{"compound": "B2 CoAl", "space_group": "Pm-3m", "method": "M06-SX", "volume [Å³/atom]": 11.0}
{"compound": "Ti6CSe2", "space_group": "C2/m", "system": "-1.2% biaxial strain in the (001) plane", "method": "r2SCAN", "unit-cell parameter a [Å]": 10.09, "length of lattice vector b [Å]": 3.264, "cell parameter along the c axis [Å]": 8.023, "mass density [g/cm³]": 5.746, "average nearest-neighbor distance [Å]": 2.316, "shortest bond length from Ti to its first coordination sphere [Å]": 2.132}
{"compound": "YCrPt6", "space_group": "P4/mmm", "method": "HSE06", "remark": "doubtful: it includes the strain energy of another functional's geometry", "E_f [eV atom⁻¹]": -0.71}
{"compound": "chalcopyrite silver aluminium diselenide", "system": "-1% uniaxial strain along [001]", "method": "HSE03", "computed band gap [eV]": 2.13, "experiment": "unstrained AgAlSe2 (I-42d): band gap = 2.55 eV"}